{"formula": "alpha-cesium chloride", "xc": "SevenNet-0 (machine-learned potential)", "mean atomic volume [Å3/atom]": 37.3, "expt.": "volume 34.84 Å³/atom (diffraction)"}
{"formula": "PbO (lead(II) oxide)", "case": "two-dimensional crystal", "xc": "LAK", "VBM depth below vacuum [eV]": 4.79}
{"formula": "TiTaSi₄", "sg": "F222, #22", "xc": "revPBE", "N(E) within ~0.4 eV of E_F [states/eV per atom]": 0.285}
{"formula": "KMgP", "sg": "Cmme, #67", "case": "Cuᵢ× defect, 24-atom supercell, -4.5% in-plane biaxial strain, (110)-oriented in the ordered crystal's frame", "xc": "AM05", "highest spin magnetic moment among all atomic sites [Bohr magnetons]": 0.219}
{"formula": "Y3FeCu", "sg": "P63/m", "xc": "MACE-MPA-0 (machine-learned potential)", "elastic Debye temperature θ_D [K]": 213.9}
{"formula": "B2 MgSc", "sg": "Pm-3m, #221", "case": "Li_Mg defect, 1 of 16 replaced", "xc": "PBEsol", "energy of substitution [eV]": 0.57}
{"formula": "TlSbSn₂O₆", "sg": "Amm2, #38", "case": "(010) face, slab thickness = 5.8 Å", "xc": "PBEsol", "VBM depth below vacuum [eV]": 5.65}
{"formula": "ordered Sb₂S₁.₅Te₁.₅", "case": "two-dimensional crystal", "xc": "HSE06", "theoretical largest eigenvalue gap in the neighborhood of the Fermi level [eV]": 1.243, "theoretical HOMO-LUMO gap [eV]": 1.243}
{"formula": "ferroelectric lithium tantalate", "sg": "R3c, #161", "case": "(11-20) face, slab thickness = 7.7 Å", "xc": "PBE", "remark": "doubtful: it includes the strain energy of another functional's geometry", "surface formation energy [J m-2]": 1.31}
{"formula": "Sb₂S₃ (antimony trisulfide)", "sg": "R-3m, #166", "case": "two-dimensional crystal, 2L", "xc": "SevenNet-l3i5+D3(BJ) (machine-learned potential)", "cleavage energy E_cl [J m-2]": 0.44}
{"formula": "Y₃ScIn₄Al₄N₁₂", "sg": "P3m1, #156", "case": "v_In× defect (site 1 of 2), 24 atoms per supercell, pure elements as reference", "xc": "PBE", "remark": "doubtful: it includes the strain energy of another functional's geometry", "formation enthalpy [eV]": 4.03}
{"formula": "ZrTa₂Nb₃N₆", "sg": "Cm, #8", "xc": "AM05", "N(E) within ~0.4 eV of E_F [states/eV per atom]": 0.273}
{"formula": "Ga2AlAsSb2", "sg": "P3m1", "case": "neutral Sb vacancy (next to 3 Al and 1 Ga), 24-atom cell, from the pure elements", "xc": "PET-OMat-S (machine-learned potential)", "formation enthalpy [eV]": 2.85}
{"formula": "GeSb₂Te₄ (GST124)", "sg": "R3m, #160", "xc": "rev-vdW-DF2", "mean atomic volume [Å3/atom]": 31.2}
{"formula": "InAl2BP4", "sg": "P3m1", "case": "(11-20) surface, 3.8 Å film", "xc": "LDA", "remark": "doubtful: it includes the strain energy of another functional's geometry", "surface formation energy [J m-2]": 0.53}
{"formula": "SnCSi₆", "sg": "R3m, #160", "case": "(11-20) face, slab thickness = 3.7 Å", "xc": "LDA", "remark": "doubtful: it includes the strain energy of another functional's geometry", "surface formation energy [J m-2]": 1.03}
{"formula": "InGa₅As₆", "sg": "Pmm2, #25", "case": "v_Ga× defect (site 1 of 3), 24-site supercell", "xc": "PBEsol", "average outward displacement of the defect's nearest neighbors [Å]": -0.289, "maximum host-atom displacement [Å]": 0.369}
{"formula": "Al₄SnSiO₁₀", "sg": "Amm2, #38", "xc": "SevenNet-0 (machine-learned potential)", "S-wave velocity of the polycrystalline material [km/s]": 4.590, "elastic Debye temperature θ_D [K]": 699.1}
{"formula": "Sn₂ScBiSb₂Te₈", "case": "two-dimensional crystal", "xc": "PBEsol", "⟨d_NN⟩ [Å]": 2.972, "geometric thickness (center to center of the outermost atoms) [Å]": 11.01, "lattice constant a [Å]": 4.268, "unit-cell parameter b [Å]": 7.421, "average nearest-neighbor distance around Bi (CN = 6) [Å]": 3.123, "average nearest-neighbor distance around Sc (CN = 6) [Å]": 2.948}
{"formula": "ZnSiN₂ (zinc silicon nitride)", "sg": "R3m, #160", "case": "(11-20) face, slab thickness = 9.3 Å", "xc": "PET-OMAD-S (machine-learned potential)", "surface formation energy [J m-2]": 1.15}
{"formula": "ordered CdAs₁.₅P₀.₅", "sg": "C2, #5", "xc": "LDA", "formation enthalpy [eV per atom]": -0.03}
{"formula": "PbBi", "case": "slab cut parallel to the (110) plane, approximately 12 Å thick, {100} in cubic notation, with gallium replacing the outermost lead", "xc": "PBEsol", "work function Φ [eV]": 4.05}
{"formula": "AlIn₃P₂Sb₂", "sg": "Cm, #8", "xc": "PBE0", "remark": "doubtful: it includes the strain energy of another functional's geometry", "mixing enthalpy with respect to Cm In₂PSb and Cm Al₂PSb [meV per atom]": 2.224}
{"formula": "HgZnSSe", "sg": "P3m1, #156", "case": "(11-20) face, slab thickness = 4.0 Å", "xc": "PBEsol", "VBM depth below vacuum [eV]": 5.76}